intermetallic Ag3Cu2 (C2/m)
functional: PET-OMAD-S (machine-learned potential)
formation energy: 0.1 eV per atom

V6MoRh (Cmmm)
functional: r²SCAN-L
formation energy: -0.2 eV per atom

Hg5SeTe4 (R3m)
functional: rev-vdW-DF2
remark: doubtful: it includes the strain energy of another functional's geometry
formation energy: -0.1 eV per atom

intermetallic BaMgPd2In2 (P-3m1)
functional: rSCAN
remark: doubtful: it includes the strain energy of another functional's geometry
formation energy: -0.6 eV per atom

intermetallic LaSn2 (I4_1/amd)
functional: r²SCAN+rVV10
formation energy: -0.6 eV per atom

intermetallic HfTiHg (P4/nmm)
functional: optB88-vdW
formation energy: 0.0 eV per atom

TaSn3S5Se3 (Pm)
functional: r²SCAN+rVV10
formation energy: -0.7 eV per atom

HfTiPtS6 (hafnium titanium platinum sulfide) (P3m1)
functional: r²SCAN+rVV10+SOC
formation energy: -1.3 eV per atom

BaNa2HfSe3S (Cm)
functional: BEEF-vdW
formation energy: -1.5 eV per atom

Hf2SnC (hafnium tin carbide) (R3m)
functional: DFT-PBEsol
formation energy: -0.8 eV per atom

ZnCd3O4 (zinc cadmium oxide) (Pmmm)
functional: DFT-HSE06
formation energy: -1.1 eV per atom

CsNaCaH4 (cesium sodium calcium hydride) (I4mm)
functional: PET-OMAD-S+D3(BJ) (machine-learned potential)
formation energy: -0.3 eV per atom

YBiOS2 (Ima2)
functional: DFT (LDA)
remark: doubtful: it includes the strain energy of another functional's geometry
formation energy: -1.8 eV per atom

intermetallic Ta5Ru (P4/mmm)
functional: PET-MAD-S 1.6 (machine-learned potential)
formation energy: -0.2 eV per atom

HfTaNbC3 (hafnium tantalum niobium carbide) (Imm2)
functional: DFT-PBEsol
formation energy: -0.8 eV per atom

SrSb2Sc2O7 (R32)
functional: DFT-r2SCAN
formation energy: -2.6 eV per atom

KCaP (potassium calcium phosphide) (P4/nmm)
functional: r²SCAN+D3(BJ)
remark: doubtful: it includes the strain energy of another functional's geometry
formation energy: -1.0 eV per atom

intermetallic PtCu3 (C2/m)
functional: DFT (LDA)
remark: doubtful: it includes the strain energy of another functional's geometry
formation energy: -0.1 eV per atom
lab value: PtCu3 (Pm-3m): formation enthalpy -43.19 kJ/mol, or -0.1119 eV/atom (powder, direct synthesis calorimetry)

intermetallic MnGa2 (P6/mmm)
functional: DFT-HSE06
formation energy: 0.0 eV per atom

Mo2VSi3 (molybdenum vanadium silicide) (Amm2)
functional: r²SCAN+SOC
formation energy: -0.2 eV per atom

TaWSe2Te2 (P-6m2)
functional: optB88-vdW
formation energy: -0.4 eV per atom

intermetallic Mg4CuGa (I422)
functional: DFT (LDA)
formation energy: -0.1 eV per atom

MgIn2ZrN4 (I-42m)
functional: mBEEF
formation energy: -0.7 eV per atom

Y4Sc2WO12 (yttrium scandium tungsten oxide) (P1)
functional: vdW-DF2
formation energy: -3.7 eV per atom